Relaxed structures from a DFT study of Ag on Zn's site in ZnInGaO4 (R3m)

They can include metastable forms and reference structures, such as a clean host or a free molecule. Learned potentials proposed many of the starting structures, and made any amorphous part.

A periodic cell (AgGa9In9O36Zn8, charge -1), relaxed in r2SCAN with forces of up to 0.14 eV/Å left:
63
Lattice="-4.966 -8.6013 0 4.966 -8.6013 0 -1.6553 -4.7785 8.5883" pbc="T T T"
Zn -0.018 -11.458 0.028
Zn -0.015 -5.727 0.004
O -1.689 -12.428 0.556
O 1.664 -12.43 0.553
O -3.127 -9.664 0.625
O -0.015 -9.525 0.556
O -1.675 -6.68 0.556
O 1.647 -6.684 0.552
O -0.019 -3.812 0.556
O -0.008 -14.994 0.658
O 3.043 -9.702 0.661
O -0.017 -17.193 2.487
Ga -0.012 -15.261 2.525
Ga -1.671 -12.419 2.516
Ga 1.645 -12.417 2.503
O -0.018 -11.455 2.45
Ga -3.311 -9.556 2.509
Ga 3.279 -9.56 2.526
Ga -0.011 -9.542 2.516
Ga -1.657 -6.689 2.523
Ga 1.641 -6.679 2.535
O -0.005 -5.73 2.485
Ga 0 -3.82 2.524
O -1.701 -14.322 2.59
O 1.681 -14.325 2.606
O -3.322 -11.482 2.561
O 3.316 -11.494 2.607
O -1.649 -8.582 2.561
O 1.621 -8.564 2.59
O 1.572 -12.375 4.444
O -1.662 -18.125 4.474
O -3.335 -15.276 4.503
O -0.03 -15.302 4.473
O -4.929 -12.427 4.461
O -1.646 -12.401 4.482
O -0.014 -9.576 4.482
O -3.334 -9.542 4.469
O -1.634 -6.719 4.461
In 1.637 -14.327 5.447
In 3.296 -11.454 5.446
In -1.672 -14.326 5.535
In -3.32 -11.457 5.516
In -1.668 -8.597 5.516
In 1.639 -8.59 5.536
In -0.01 -5.726 5.541
In -0.018 -17.191 5.563
In -0.018 -11.457 5.569
O -1.692 -4.755 6.348
O -1.674 -16.234 6.631
O -3.314 -13.357 6.599
O -0.012 -13.381 6.588
O -4.984 -10.51 6.58
O -1.683 -10.495 6.621
O 1.652 -10.499 6.588
O -0.021 -7.65 6.599
O -3.321 -7.628 6.58
Zn -0.023 -13.367 8.547
Ag 3.235 -13.344 8.493
Zn -4.968 -10.508 8.539
Zn 1.634 -10.5 8.547
Zn -3.317 -7.648 8.539
Zn -3.321 -13.365 8.558
Zn -0.018 -7.645 8.559

A periodic cell (AgGa9In9O36Zn8, charge +3), relaxed in r2SCAN with forces of up to 0.54 eV/Å left:
63
Lattice="-4.966 -8.6013 0 4.966 -8.6013 0 -1.6553 -4.7785 8.5883" pbc="T T T"
Zn -1.523 -2.853 0.006
Ag -0.055 -16.934 0.063
Zn -0.021 -11.438 0.069
Zn 1.616 -8.568 0.053
Zn -2.825 -5.512 0.26
O 3.313 -9.58 0.541
O 1.723 -6.652 0.538
O -1.689 -12.405 0.552
O 1.738 -12.289 0.565
O -3.174 -9.648 0.618
O -0.021 -9.519 0.58
O -1.463 -6.75 0.626
O 0.056 -3.855 0.596
O 0.019 -17.012 2.196
O -1.477 -14.407 2.283
O 1.648 -14.366 2.357
Ga -1.618 -12.459 2.487
Ga 1.657 -12.39 2.534
O 0.01 -11.467 2.453
Ga -3.278 -9.582 2.522
Ga -0.002 -9.548 2.522
Ga 3.316 -9.531 2.54
O 1.682 -8.594 2.475
Ga 1.73 -6.675 2.511
Ga 0.029 -3.844 2.545
O 3.337 -11.445 2.589
Ga -1.585 -6.704 2.597
O 0.06 -5.74 2.615
O -3.281 -11.497 2.688
O -1.671 -8.596 2.691
Ga 0.068 -15.224 2.849
O -1.579 -12.57 4.428
O -1.563 -18.1 4.466
O -3.206 -15.279 4.459
O 1.595 -12.543 4.451
O -5.022 -12.421 4.532
O -3.511 -9.559 4.505
O 0.016 -9.59 4.453
O -1.722 -6.614 4.527
O 0.004 -15.336 4.644
In -3.25 -11.559 5.327
In 3.193 -11.489 5.357
In -0.033 -11.497 5.526
In -1.681 -8.619 5.452
In 1.637 -8.592 5.508
In 0.018 -5.754 5.518
In -0.051 -17.211 5.739
In -1.67 -14.355 5.698
In 1.626 -14.366 5.708
O -1.751 -10.541 6.523
O 1.614 -10.527 6.512
O -0.034 -7.648 6.547
O -3.351 -13.339 6.585
O -1.709 -16.284 6.688
O -0.012 -13.368 6.679
O -3.298 -7.726 6.652
O -1.704 -4.751 6.685
O -0.404 -19.291 6.887
O -1.193 -19.641 8.163
Zn -3.311 -13.382 8.539
Zn -1.554 -10.515 8.492
Zn 1.612 -10.402 8.455
Zn 0.002 -7.64 8.499

A periodic cell (AgGa9In9O36Zn8, charge +3), relaxed in r2SCAN with forces of up to 0.30 eV/Å left:
63
Lattice="-4.966 -8.6013 0 4.966 -8.6013 0 -1.6553 -4.7785 8.5883" pbc="T T T"
Zn 3.309 -11.452 0.038
Zn -3.062 -5.632 0.005
Ag -4.909 -8.829 0.17
O 1.644 -12.408 0.549
O -3.05 -9.53 0.529
O 3.137 -9.487 0.525
O 0.039 -3.764 0.545
O -1.678 -12.382 0.551
O 0.037 -9.568 0.559
O -1.55 -6.69 0.561
O 1.575 -6.621 0.557
O -0.767 -14.928 1.187
O 0.079 -17.304 2.245
O 1.688 -14.407 2.329
O -1.547 -14.396 2.42
O 3.311 -11.453 2.426
Ga 1.674 -12.454 2.518
Ga -1.624 -12.368 2.477
O -3.29 -11.453 2.517
O 0.043 -11.478 2.533
Ga 0.033 -9.566 2.511
O 1.663 -8.588 2.539
Ga -1.583 -6.689 2.542
Ga 1.604 -6.701 2.486
Ga 0.015 -3.792 2.521
Ga -3.17 -9.598 2.586
Ga 3.26 -9.574 2.561
O -1.599 -8.584 2.559
O 0.012 -5.687 2.572
Ga 0.209 -15.431 2.76
O -3.213 -15.253 4.404
O -1.648 -12.523 4.388
O -1.556 -18.149 4.454
O 1.729 -12.52 4.459
O -4.992 -12.398 4.484
O 0.024 -9.568 4.451
O -3.35 -9.526 4.487
O -1.677 -6.653 4.492
O 0.046 -15.378 4.553
In 0.007 -11.496 5.414
In 1.685 -8.591 5.445
In -3.295 -11.486 5.5
In 3.33 -11.481 5.548
In -1.626 -8.598 5.525
In 0.049 -5.741 5.477
In -1.643 -14.351 5.596
In 0.016 -17.253 5.71
In 1.682 -14.362 5.657
O -1.641 -10.536 6.534
O 1.67 -10.531 6.512
O 0.048 -7.635 6.546
O -1.672 -16.267 6.608
O -3.295 -13.37 6.561
O 0.007 -13.355 6.572
O -4.982 -10.583 6.696
O -3.275 -7.672 6.666
O -1.614 -4.845 6.75
Zn 1.366 -10.333 8.353
Zn -3.15 -13.309 8.493
Zn -0.094 -13.268 8.52
Zn -1.668 -10.417 8.487
Zn 0.02 -7.61 8.495
Zn -1.659 -16.242 8.563

A periodic cell (AgGa9In9O36Zn8, charge +3, atomic moments summing to 1.9 μB), relaxed in r2SCAN with forces of up to 0.44 eV/Å left:
63
Lattice="-4.966 -8.6013 0 4.966 -8.6013 0 -1.6553 -4.7785 8.5883" pbc="T T T"
Ag 0.014 -16.962 0.02
Zn 1.633 -8.573 0.046
Zn -1.545 -2.827 0.011
Zn -0.017 -11.446 0.065
Zn -2.839 -5.506 0.281
O -1.693 -12.404 0.543
O 1.752 -6.656 0.542
O 1.733 -12.282 0.578
O -3.249 -9.607 0.586
O 3.305 -9.574 0.586
O -0.018 -9.524 0.57
O -1.466 -6.743 0.61
O 0.03 -3.844 0.589
O 0.042 -17.051 2.301
O -1.465 -14.398 2.296
O 1.643 -14.378 2.353
Ga -1.627 -12.451 2.505
Ga 1.648 -12.393 2.533
O -0.002 -11.464 2.452
Ga -0.007 -9.55 2.531
O 1.668 -8.595 2.49
Ga 1.739 -6.679 2.513
Ga 0.036 -3.837 2.543
O -3.281 -11.463 2.576
O 3.331 -11.454 2.633
Ga -3.318 -9.568 2.599
Ga 3.322 -9.524 2.552
O -1.693 -8.623 2.589
Ga -1.586 -6.721 2.586
O 0.06 -5.745 2.587
Ga 0.07 -15.248 2.864
O -1.631 -12.538 4.443
O 1.566 -12.547 4.437
O -1.576 -18.09 4.474
O -3.212 -15.276 4.458
O -4.963 -12.415 4.503
O -0.019 -9.574 4.458
O -1.719 -6.673 4.496
O -3.482 -9.584 4.559
O -0.002 -15.32 4.663
In 3.203 -11.497 5.306
In -3.274 -11.552 5.456
In -0.039 -11.495 5.522
In -1.683 -8.624 5.516
In 1.633 -8.595 5.508
In 0.013 -5.757 5.488
In -0.058 -17.205 5.74
In 1.638 -14.362 5.694
In -1.68 -14.349 5.702
O 1.618 -10.535 6.496
O -3.363 -13.366 6.624
O -1.727 -10.544 6.57
O -0.028 -7.642 6.569
O -1.665 -4.755 6.552
O -1.718 -16.279 6.691
O -0.015 -13.365 6.676
O -3.307 -7.709 6.662
O -0.358 -19.269 6.799
O -1.131 -19.628 8.076
Zn 1.631 -10.404 8.431
Zn -1.533 -10.514 8.531
Zn -0.008 -7.656 8.523
Zn -3.302 -13.38 8.573

A periodic cell (AgGa9In9O36Zn8, charge +3), relaxed in HSE06:
63
Lattice="-4.966 -8.6013 0 4.966 -8.6013 0 -1.6553 -4.7785 8.5883" pbc="T T T"
Zn 0.005 -11.438 0.044
Zn 1.61 -8.566 0.017
Ag -0.09 -16.969 0.054
Zn -2.883 -5.536 0.307
O -1.66 -12.402 0.548
O 3.326 -9.587 0.533
O 1.727 -6.656 0.541
O 1.736 -12.302 0.597
O -3.168 -9.626 0.625
O -0.003 -9.527 0.59
O -1.477 -6.734 0.64
O 0.056 -3.847 0.586
O 0 -16.992 2.16
O -1.495 -14.388 2.323
O 1.644 -14.362 2.394
Ga -1.612 -12.45 2.482
Ga 1.664 -12.377 2.55
O 0.015 -11.463 2.492
Ga -3.26 -9.583 2.509
Ga 0.005 -9.546 2.531
Ga 3.316 -9.537 2.543
O 1.693 -8.597 2.485
Ga 1.731 -6.681 2.512
Ga 0.032 -3.837 2.535
O 3.348 -11.44 2.584
Ga -1.577 -6.707 2.609
O 0.065 -5.733 2.61
O -3.28 -11.501 2.651
O -1.66 -8.593 2.675
Ga 0.054 -15.222 2.828
O -1.587 -12.546 4.43
O -1.555 -18.107 4.468
O -3.217 -15.283 4.462
O 1.618 -12.527 4.465
O -5.013 -12.418 4.549
O -3.497 -9.57 4.498
O 0.008 -9.57 4.463
O -1.7 -6.619 4.539
O 0.009 -15.331 4.625
In -3.237 -11.557 5.339
In 3.2 -11.484 5.377
In -0.033 -11.49 5.513
In -1.673 -8.617 5.482
In 1.641 -8.587 5.506
In 0.032 -5.756 5.524
In -0.043 -17.2 5.69
In -1.67 -14.352 5.671
In 1.627 -14.367 5.685
O -1.739 -10.538 6.524
O 1.601 -10.513 6.492
O -0.017 -13.372 6.643
O -3.337 -13.345 6.579
O -3.311 -7.729 6.627
O -0.019 -7.643 6.552
O -1.686 -16.282 6.657
O -1.741 -4.778 6.709
O -0.478 -19.348 6.951
O -1.21 -19.696 8.164
Zn 1.577 -10.376 8.426
Zn -3.294 -13.377 8.548
Zn -1.565 -10.514 8.509
Zn 0.012 -7.622 8.519
Zn -3.196 -7.656 8.574

A periodic cell (AgGa9In9O36Zn8, charge +3), relaxed in DD-RSH-CAM with forces of up to 0.14 eV/Å left:
63
Lattice="-4.966 -8.6013 0 4.966 -8.6013 0 -1.6553 -4.7785 8.5883" pbc="T T T"
Zn 0.012 -11.437 0.043
Zn 1.613 -8.563 0.015
Ag -0.097 -16.993 0.051
Zn -2.935 -5.562 0.328
O 3.328 -9.588 0.534
O 1.729 -6.654 0.548
O -1.651 -12.405 0.555
O 1.736 -12.311 0.611
O -3.161 -9.624 0.638
O 0.003 -9.526 0.595
O 0.056 -3.843 0.594
O -1.486 -6.723 0.651
O -0.012 -16.995 2.162
O -1.502 -14.385 2.342
O 1.637 -14.365 2.397
Ga -1.605 -12.449 2.481
O 0.019 -11.459 2.497
Ga -3.248 -9.586 2.509
Ga 0.009 -9.544 2.531
Ga 3.316 -9.539 2.545
O 1.698 -8.597 2.486
Ga 1.731 -6.68 2.511
Ga 0.036 -3.833 2.536
Ga 1.666 -12.374 2.551
O 3.352 -11.438 2.581
Ga -1.575 -6.706 2.609
O 0.067 -5.729 2.611
O -3.276 -11.503 2.651
O -1.653 -8.59 2.669
Ga 0.047 -15.228 2.827
O -1.581 -12.54 4.425
O -1.554 -18.116 4.469
O -3.221 -15.281 4.46
O 1.628 -12.521 4.461
O -3.487 -9.574 4.492
O 0.009 -9.562 4.458
O -1.693 -6.619 4.535
O 0.01 -15.319 4.619
O -5.01 -12.41 4.556
In -3.222 -11.561 5.332
In 3.196 -11.486 5.385
In -0.027 -11.486 5.5
In -1.665 -8.612 5.486
In 1.643 -8.584 5.506
In 0.035 -5.755 5.517
In -0.04 -17.179 5.658
In 1.628 -14.365 5.668
In -1.667 -14.347 5.662
O -1.731 -10.535 6.512
O 1.596 -10.508 6.48
O -0.014 -7.637 6.548
O -1.677 -16.276 6.642
O -0.012 -13.367 6.63
O -3.333 -13.346 6.569
O -3.311 -7.728 6.615
O -1.758 -4.791 6.719
O -0.518 -19.366 6.976
O -1.238 -19.724 8.173
Zn 1.578 -10.376 8.42
Zn -4.947 -16.221 8.532
Zn -1.572 -10.512 8.52
Zn -3.29 -13.373 8.556
Zn -3.203 -7.666 8.574

A periodic cell (AgGa9In9O36Zn8, charge +3, net moment 2 μB), relaxed in DD-RSH-CAM with forces of up to 0.15 eV/Å left:
63
Lattice="-4.966 -8.6013 0 4.966 -8.6013 0 -1.6553 -4.7785 8.5883" pbc="T T T"
Zn 0.004 -11.441 0.047
Zn 1.643 -8.572 0.023
Zn -1.568 -2.853 0.004
Zn -2.951 -5.541 0.34
O -1.667 -12.414 0.558
O 1.727 -12.293 0.626
O -3.173 -9.632 0.587
O 3.332 -9.581 0.59
O -0.002 -9.524 0.592
O -1.496 -6.707 0.646
O 1.753 -6.654 0.554
O 0.03 -3.847 0.597
O 0.065 -17.065 2.304
O -1.487 -14.394 2.36
O 1.627 -14.376 2.399
Ga -1.621 -12.442 2.498
O -0.002 -11.459 2.491
Ga -0.01 -9.551 2.536
O 1.68 -8.601 2.496
Ga 1.731 -6.687 2.518
Ga 0.031 -3.827 2.545
Ga 1.654 -12.372 2.554
O -3.285 -11.441 2.558
O 3.344 -11.449 2.611
Ga 3.325 -9.538 2.553
O -1.709 -8.632 2.563
Ga -1.59 -6.726 2.6
O 0.062 -5.738 2.592
Ga -3.322 -9.558 2.672
Ga 0.054 -15.26 2.854
O -1.632 -12.516 4.433
O 1.598 -12.512 4.447
O -1.571 -18.104 4.471
O -3.23 -15.277 4.463
O -4.958 -12.406 4.514
O -0.035 -9.554 4.456
O -1.701 -6.694 4.496
O 0.009 -15.323 4.649
O -3.474 -9.593 4.588
In -3.247 -11.563 5.444
In 3.215 -11.499 5.356
In -0.039 -11.494 5.501
In 1.64 -8.589 5.485
In 0.012 -5.757 5.491
In -1.675 -8.619 5.55
In -0.063 -17.191 5.715
In 1.64 -14.36 5.66
In -1.668 -14.347 5.659
O 1.592 -10.51 6.457
O -1.676 -4.793 6.538
O -3.337 -13.364 6.59
O -0.014 -13.368 6.636
O -1.711 -10.546 6.562
O -3.315 -7.704 6.639
O -0.013 -7.648 6.553
O -1.705 -16.265 6.655
O -0.413 -19.266 6.837
O -1.167 -19.625 8.031
Zn 1.605 -10.384 8.394
Zn -3.206 -13.309 8.532
Zn -0.007 -7.738 8.504
Ag -1.704 -21.755 8.584
Zn -1.558 -10.52 8.555

A periodic cell (AgGa9In9O36Zn8, charge +3, net moment 2 μB), relaxed in HSE06:
63
Lattice="-4.966 -8.6013 0 4.966 -8.6013 0 -1.6553 -4.7785 8.5883" pbc="T T T"
Ag 0.01 -16.987 0.01
Zn -0.005 -11.442 0.041
Zn 1.639 -8.574 0.022
Zn -1.558 -2.845 0.013
Zn -2.901 -5.531 0.338
O -1.676 -12.405 0.548
O 1.759 -6.659 0.543
O 1.723 -12.291 0.606
O -3.253 -9.588 0.571
O 3.325 -9.572 0.586
O -0.008 -9.526 0.578
O -1.481 -6.726 0.631
O 0.035 -3.845 0.588
O 0.049 -17.05 2.298
O -1.483 -14.393 2.341
O 1.632 -14.379 2.383
Ga -1.625 -12.445 2.497
Ga 1.649 -12.378 2.547
O -0.004 -11.459 2.488
Ga -0.01 -9.55 2.532
O 1.675 -8.598 2.503
Ga 1.739 -6.684 2.514
Ga 0.037 -3.833 2.539
O 3.34 -11.452 2.615
O -3.283 -11.448 2.562
Ga -3.322 -9.558 2.624
Ga 3.324 -9.53 2.55
O -1.7 -8.627 2.575
Ga -1.582 -6.726 2.601
O 0.066 -5.742 2.586
Ga 0.055 -15.251 2.861
O -1.631 -12.527 4.439
O 1.587 -12.534 4.445
O -1.568 -18.103 4.472
O -3.222 -15.276 4.464
O -4.957 -12.412 4.509
O -0.031 -9.559 4.459
O -1.705 -6.683 4.503
O -3.477 -9.588 4.572
O 0.008 -15.324 4.66
In 3.211 -11.502 5.323
In -3.254 -11.554 5.444
In -0.038 -11.491 5.505
In -1.675 -8.622 5.543
In 1.635 -8.593 5.488
In 0.017 -5.76 5.497
In -0.055 -17.205 5.726
In 1.644 -14.365 5.678
In -1.672 -14.349 5.678
O 1.607 -10.523 6.468
O -3.348 -13.364 6.605
O -0.009 -13.366 6.647
O -1.717 -10.547 6.565
O -0.015 -7.643 6.564
O -1.663 -4.775 6.555
O -1.71 -16.277 6.664
O -3.31 -7.709 6.655
O -0.416 -19.289 6.837
O -1.142 -19.639 8.053
Zn 1.595 -10.378 8.393
Zn -1.548 -10.518 8.542
Zn -0.01 -7.669 8.521
Zn -3.269 -13.353 8.556
